Computed values

1. monoclinic ZrPdSi (P21/m, #11): DFT (r2SCAN) reflectance (450 nm) 49 %, reflectance (550 nm) 53 %, reflectance (633 nm) 54 %, reflectance (650 nm) 54 %
2. orthorhombic CuRuF5 (Imm2, #44): hybrid DFT (HSE06) computed least direct gap 0.55 eV
3. rhombohedral N (R-3c, #167): r2SCAN+SOC r2SCAN gap with the coupling 7.95 eV; vs expt.: N2 (Pa-3): optical gap 8.5 eV (film, 6 K, VUV absorption)
4. Mg2PdAu2 (C2/m): DFT (r2SCAN) formation energy -0.55 eV per atom
5. trigonal KBiPdCl6 (P312, #149): r2SCAN+rVV10 formation energy -1.26 eV per atom
6. triclinic Cr3Rh3S8 (P-1, #2): DFT (r2SCAN) volume 16.4 Å³ per atom
7. tetragonal Ba2Ag5Zn3 (P-4m2, #115): DFT (r2SCAN) states at the Fermi level per eV per atom of its element (Ba 5d) 0.63, states at the Fermi level per eV per atom of its element (Ag 4d) 0.030, states at the Fermi level per eV per atom of its element (Zn 3d) 0.004
8. Li2CoW2O8 (P-1): r2SCAN+U electrons per atom (filled shells, Co 3d) 7.1, band centre from the valence band top (filled shells, Co 3d) -2.33 eV, electrons per atom (filled shells, W 5d) 3.0, band centre from the valence band top (filled shells, W 5d) -4.69 eV, electrons per atom (filled shells, O 2p) 4.9, band centre from the valence band top (filled shells, O 2p) -3.10 eV
9. monoclinic Ca2AgNpO6 (C2/m, #12): r2SCAN shifted to the HSE06 gap computed onset above band gap 0.00 eV, onset of direct absorption at 10 per μm 1.89 eV, efficiency of an ideal solar cell 0.5 μm thick by direct absorption 15.6 %
10. triclinic Fe3VSb2(PO4)6 (P1, #1): r2SCAN+U energy above hull 41 meV/atom, density 3.62 g/cm³, formation energy with spin-orbit coupling -2.192 eV/atom
11. monoclinic Li2NdTmSe4 (P2/m, #10): DFT (r2SCAN) electron effective mass 0.47 electron masses
12. rhombohedral PaHTeSe (R3m, #160): r2SCAN+rVV10 mean Bader basin volume (Pa) 19.2 Å³, mean Bader basin volume (H) 6.2 Å³, mean Bader basin volume (Te) 37.0 Å³, mean Bader basin volume (Se) 31.6 Å³
13. orthorhombic KGe3As3 (Pnma, #62): r2SCAN+rVV10 electron mass (along b) 0.16 m_e, electron mass (along a) 0.99 m_e, electron mass (along c) 1.2 m_e
14. Rb6I3Br2Cl (C2/m): r2SCAN+rVV10 mean Bader basin volume (Rb) 30.1 Å³, mean Bader basin volume (I) 62.4 Å³, mean Bader basin volume (Br) 49.4 Å³, mean Bader basin volume (Cl) 42.8 Å³
15. hexagonal LaPt3Zn2 (P6/mmm, #191): DFT (r2SCAN) plasma frequency 4.89 eV, rms Fermi velocity 6.56 ×10⁵ m/s, resistivity times mean free path 14.6 ×10⁻¹⁶ Ω m², lowest plasma frequency 3.66 eV, highest plasma frequency 6.69 eV, resistivity times mean free path along best axis 8.92 ×10⁻¹⁶ Ω m²
16. triclinic Pr4V5Si4O22 (P-1, #2): r2SCAN+U (remark: 4f levels left out) computed band gap 0.37 eV
17. monoclinic Ca3Ce2PuN6 (C2/m, #12): DFT (r2SCAN) electrons per atom (filled shells, Pu 5f) 4.9, band centre from the valence band top (filled shells, Pu 5f) -1.12 eV, electrons per atom (filled shells, N 2p) 4.2, band centre from the valence band top (filled shells, N 2p) -2.00 eV
18. CsBaErO3 (Cmcm): DFT (r2SCAN) electron effective mass 0.39 electron masses
19. β-ZrSi: DFT (r2SCAN) electrons per atom (filled shells, Zr 4d) 3.3, band centre from the Fermi level (filled shells, Zr 4d) -2.43 eV, electrons per atom (filled shells, Si 3p) 2.9, band centre from the Fermi level (filled shells, Si 3p) -3.90 eV
20. monoclinic Nd2NF3 (C2/m, #12): DFT (r2SCAN) electron density of states mass 5.0 m_e, effective density of conduction states at 300 K 2.8e+20 per cm³, distance to the next conduction band 0.46 eV, hole mass 2.2 m_e, hole density of states mass 6.2 m_e, effective density of valence states at 300 K 3.9e+20 per cm³
21. Sc3Ta2NbC6 (C2/m): DFT (r2SCAN) mean Bader basin volume (Sc) 8.9 Å³, mean Bader basin volume (Ta) 10.9 Å³, mean Bader basin volume (Nb) 10.8 Å³, mean Bader basin volume (C) 13.5 Å³
22. tetragonal Sc2Pd2In (P4/mbm, #127): DFT (r2SCAN) nearest neighbours (Sc–Pd) 2.71 Å, nearest neighbours (Pd–In) 2.95 Å
23. TiMnGa2 (P4/mmm): DFT (r2SCAN) (remark: metallic, and in good metals electrons carry most of the heat) bulk over shear modulus 1.43, longitudinal sound speed 5.48 km/s, transverse sound speed 3.29 km/s, mean sound speed 3.64 km/s, Debye temperature 441 K, minimum lattice thermal conductivity 1.1 W/(m K)
24. orthorhombic NiIrO4 (Cmmm, #65): r2SCAN+U elastic constant (C44) 72.8 GPa, elastic constant (C55) 120 GPa, elastic constant (C66) 30.8 GPa
25. MnFe3Cr2(PO4)6 (P1): r2SCAN+U formation energy -2.26 eV per atom
26. tetragonal Sr2ZnGa3Al4 (P-4m2, #115): DFT (r2SCAN) unscreened plasma energy of free electrons 4.12 eV, least unscreened plasma energy over polarisations 1.66 eV, lowest plasmon 12.96 eV, sunlight absorbed by an opaque piece 42 %, daylight through a 10 nm film 15 %, width of hyperbolic range 0.18 eV
27. hexagonal Sr5InGa5 (P-6m2, #187): DFT (r2SCAN) colour CIELAB (L*) 79, colour CIELAB (a*) -2, colour CIELAB (b*) 3, colour CIELAB (C*) 3
28. DyCr2Ge2 (I4/mmm): DFT (r2SCAN) (remark: metallic, and in good metals electrons carry most of the heat) bulk over shear modulus 1.63, longitudinal sound speed 4.77 km/s, transverse sound speed 2.77 km/s, mean sound speed 3.07 km/s, Debye temperature 349 K, minimum lattice thermal conductivity 0.84 W/(m K)
29. hexagonal AlTe (P-6m2, #187): r2SCAN+rVV10 mean Bader charge (Te) -1.34 e
30. monoclinic PdCu2Ga2 (C2/m, #12): DFT (r2SCAN) mean Bader charge (Pd) -0.59 e, mean Bader charge (Cu) -0.04 e, mean Bader charge (Ga) 0.33 e
31. RbNbOBr2Cl2 (C2): r2SCAN+rVV10 formation energy -1.92 eV per atom
32. cubic Co3GaC (Pm-3m, #221): DFT (r2SCAN) magnetic moment 0.58 μB per atom